{"compound": "NaBiZr2O6", "space_group": "R3", "method": "r2SCAN+D3(BJ)-ATM", "theoretical band gap [eV]": 3.71}
{"compound": "W3MoS2Se6", "space_group": "P3m1", "system": "uniaxial strain ∥ [1-100]: -1%", "method": "HSE06@PBE", "theoretical band gap [eV]": 1.08}
{"compound": "cubic lead zirconium oxide", "space_group": "Pm-3m", "system": "Pmmm prior to relaxation", "method": "revTPSS", "theoretical band gap [eV]": 2.36}
{"compound": "Ti2RuCu", "space_group": "P4mm", "method": "LAK", "theoretical band gap [eV]": 0.00}
{"compound": "Cu6ZnGe", "space_group": "P-6m2", "system": "uniaxial strain ∥ [0001]: +2%", "method": "DFT-LDA", "theoretical band gap [eV]": 0.00}
{"compound": "tripotassium antimonide", "space_group": "P6_3/mmc", "system": "(0001) in-plane biaxial strain of +2%, no out-of-plane cell relaxation", "method": "GGA-PBE", "theoretical band gap [eV]": 0.40, "observed": "K3Sb (hexagonal, P63/mmc): band gap 1.1 eV (n-type photocathode)"}
{"compound": "LaBiAl2O6", "space_group": "I-42m", "system": "lattice fixed to that of LaYAl2O6", "method": "r²SCAN", "theoretical band gap [eV]": 3.10}
{"compound": "AlB3N4", "space_group": "Pmm2", "method": "HSE", "theoretical band gap [eV]": 3.99}
{"compound": "Mo2Ru", "space_group": "Fm-3m", "system": "at 3 GPa", "method": "revPBE", "theoretical band gap [eV]": 0.00}
{"compound": "ScIn3N4", "space_group": "Pm-3m", "system": "uniaxial strain ∥ [111]: -2.4%", "method": "SCAN", "theoretical band gap [eV]": 0.36}
{"compound": "1T-vanadous chloride", "space_group": "P-3m1", "method": "rSCAN", "remark": "not the ground state", "theoretical band gap [eV]": 2.16}
{"compound": "SnGe7", "space_group": "P3m1", "method": "HSE03", "theoretical band gap [eV]": 0.00, "observed": "SnGe7 (alloy, Fd-3m): band gap 0.49 eV (film, 4 K, photoluminescence peak)"}
{"compound": "B2 MgLa", "system": "(001) in-plane biaxial strain of -3%, no out-of-plane cell relaxation", "method": "PBE+D3(BJ)", "theoretical band gap [eV]": 0.00, "observed": "unstrained MgLa (Pm-3m): band gap 0 eV (a metal, no gap)"}
{"compound": "manganese germanium nitride", "space_group": "P3m1", "system": "biaxially strained by +2% in the (0001) plane", "method": "GGA-PBEsol", "remark": "not the ground state", "theoretical band gap [eV]": 0.00, "observed": "unstrained MnGeN2 (Pna21): band gap 2.5 eV (powder, diffuse reflectance)"}
{"compound": "GeZrSi2O8", "space_group": "I-4m2", "method": "GGA-PBEsol", "theoretical band gap [eV]": 1.55}
{"compound": "InB2As3", "space_group": "Cmc2_1", "system": "at 16 GPa", "method": "GGA-PBE", "theoretical band gap [eV]": 0.00}
{"compound": "BaNi2P2O8", "space_group": "R-3", "system": "biaxially strained by +1.5% in the (10-10) plane", "method": "vdW-DF-cx", "theoretical band gap [eV]": 1.45}
{"compound": "Cs4PbCl6", "space_group": "R-3c", "system": "biaxially strained by -0.8% in the (11-20) plane", "method": "HSEsol", "theoretical band gap [eV]": 5.18, "observed": "unstrained Cs4PbCl6 (R-3c): optical gap 4.37 eV (optical absorption)"}
{"compound": "cubic aluminium nitride", "space_group": "F-43m", "method": "B3LYP", "theoretical band gap [eV]": 5.24, "observed": "band gap 5.34 eV (zinc blende, indirect)"}
{"compound": "AlBN2", "space_group": "P3m1", "method": "GW (G₀W₀@PBEsol)", "theoretical band gap [eV]": 3.05}
{"compound": "SrMgOS", "space_group": "R3m", "method": "HSE06@PBE", "theoretical band gap [eV]": 3.42}
{"compound": "rutile GeO2", "space_group": "P42/mnm", "system": "-2% uniaxial strain along [100]", "method": "HSE06+D3(BJ)", "theoretical band gap [eV]": 3.63, "observed": "unstrained GeO2 (rutile, P42/mnm): band gap 4.68 eV"}
{"compound": "TaNBr", "space_group": "Cmmm", "method": "GGA-PBEsol", "theoretical band gap [eV]": 0.00}
{"compound": "B6N5P", "space_group": "Cm", "system": "biaxially strained by +2% in the (010) plane", "method": "HSE06@PBE", "theoretical band gap [eV]": 2.12}